* aluminum nitride: PET-MAD-S 1.6 (machine-learned potential) mean atomic volume 10 Å3/atom; vs observed: volume = 10.43 Å³/atom (diffraction)